Simulation summary

compound, space group, system, theory, result, experiment
cubic SrSiO3 (strontium metasilicate), No. 221, -, PBEsol+D3, calculated smallest direct gap 3.591 eV, -
monoclinic Rb4AuBr2Cl, No. 10, -, RS-DDH, calculated smallest direct gap 5.384 eV, -
rhombohedral AlBP2, No. 160, at 3 gigapascals, N12-SX, calculated smallest direct gap 2.643 eV, -
8H-silicon carbide, -, "(0001)-plane biaxial strain: +1%, cell clamped out of plane", TASK, calculated smallest direct gap 3.656 eV, "unstrained SiC (3C, F-43m): smallest direct gap 6.0 eV (298 K)"
rhombohedral Mg2Zn5Se2Te5, No. 160, -, DFT-r2SCAN, calculated smallest direct gap 1.068 eV, -
cubic CaTiF6 (calcium hexafluorotitanate), No. 225, "ε = +2% along [110], all other strain components zero", DFT-HSE06, calculated smallest direct gap 6.989 eV, -
YClBr2, C2/m, "+2.25% biaxial strain in the (001) plane, other dimensions held", DD-r2SCANH, calculated smallest direct gap 7.238 eV, -
TaNO, I41md, -1.5% biaxial strain in the (001) plane, DFT-r2SCAN, calculated smallest direct gap 2.425 eV, "unstrained TaNO (C2/m): smallest direct gap 2.59 eV (powder, optical)"
triclinic Ga2SnSi3O11, No. 1, -, HSE06+D3(BJ), calculated smallest direct gap 4.632 eV; shear modulus (Hill average) 31.74 GPa; Young's modulus (Hill average) 78.49 GPa; Poisson's ratio (Hill average) 0.236, -
rhombohedral NaBiS2 (sodium bismuth sulfide), No. 166, -, DFT-HSE06, calculated smallest direct gap 2.290 eV, "NaBiS2 (alloy, Fm-3m): band gap 1.4 eV (nanostructure, optical absorption)"
monoclinic NaY2AgSe4, No. 10, uniaxial strain ε = -2% along [010], DFT-HSE06, "calculated smallest direct gap 2.699 eV; energy relative to the unstrained cell 2.641 meV/atom; uniaxial stress, positive in tension -1.705 GPa", -
orthorhombic BaSr2MgTe4, No. 65, -, DFT-HSE06, calculated smallest direct gap 2.352 eV, -
rhombohedral Y3Ag3ZrTe8, No. 166, -, DFT-HSE06, calculated smallest direct gap 1.230 eV, -
rhombohedral Ba2AuAs, No. 166, -, DFT-HSE06, calculated smallest direct gap 1.113 eV, -
cubic Rb2LiBiCl6, No. 225, -, evGW0@r2SCAN, calculated smallest direct gap 6.447 eV, -
rhombohedral Te2As2S, No. 166, -, HISS+SOC, calculated smallest direct gap 0.973 eV, -